Computed values

[the study of adsorption in HSE06 (starting from r2SCAN's structures)] Sm2YAu3Sb4 [Cc], (010) surface: CO adsorption energy (HSE06) = -0.60 eV
[r2SCAN+rVV10] UCs2O4 [No. 139]: G = 26 GPa, Young's modulus E = 67 GPa
[r2SCAN+rVV10] Rb2Na [P63/mmc], (10-14) surface: vacuum work function = 2.13 eV
[r2SCAN+U ΔSCF, scaled to measurement] Gd2LiSiB3O10 [No. 4]: lowest Ce³⁺ 4f–5d absorption energy = 3.42 eV, photon energy of Ce(III) 5d-4f luminescence = 3.23 eV
[HSE] Ag2CuAsO4 [P1]: calculated band-gap energy = 1.08 eV
[r²SCAN] Mn2FeCo3Si2 [R3m]: G = 122 GPa, Young's modulus E = 301 GPa
[r²SCAN] MnRh2Ir2Ga3 [F-43m]: net magnetization = 0.58 μB/atom
[GGA-PBEsol] InZr2C MAX phase [No. 194]: bulk modulus B0 = 129 GPa [measured: bulk modulus = 127 GPa (211 MAX phase, hexagonal, powder, high-pressure XRD in DAC)]
[r2SCAN+U] V2Ba3O8 [No. 166], neutral vacant O site (Va_O), O-rich: E_f = 5.50 eV
[r²SCAN] Al2ZnSiN4 [No. 121], (111) face (remark: may be polar): surface energy per unit area = 3.20 J/m2
[r2SCAN+rVV10] Zr4Sc8Cs3O8N8 [No. 143]: net magnetization = 0.00 μB/atom
[r²SCAN] Sr4Al6WO16 [I-43m]: net magnetization = 0.00 μB/atom
[HSE] Al2Zn2Se5 [No. 4]: calculated band-gap energy = 3.19 eV
[HSE] ZnMg4O5 [No. 63]: calculated smallest direct gap = 4.67 eV
[r²SCAN] YCaSiO3N [No. 62]: density ρ = 3.69 g/cm^3, energy above the lowest-energy combination of other phases = 119 meV per atom, cohesive energy of the solid = 6.34 eV/atom
[r²SCAN] Bi2Sb3As3O12 [No. 7]: formation energy from the elements = -1.35 eV/atom
[r²SCAN] Y4Ba3O9 [No. 155], (01-15) face: surface energy per unit area = 1.02 J/m2
[r²SCAN] Pt2Lu2O7 [No. 227], (211) face (remark: may be polar): surface energy per unit area = 2.24 J/m2
[r2SCAN+D4] Sc2SeSCl2 [No. 13]: calculated band-gap energy = 2.03 eV
[r²SCAN] Sn5Ru8Ta3 [No. 8]: formation energy from the elements = -0.28 eV/atom
[r2SCAN+U] V2In2O7 [No. 227]: cell volume per atom = 10.8 Å³ per atom
[GGA-PBEsol] W3Ta [No. 12]: formation energy from the elements = -0.09 eV/atom
[r²SCAN] RhScB2 [No. 62], (111) face: vacuum work function = 3.94 eV
[r²SCAN] Cr2AlY2F15 [No. 167], (11-20) face: adsorption energy of CO calculated with this run's functional = -0.95 eV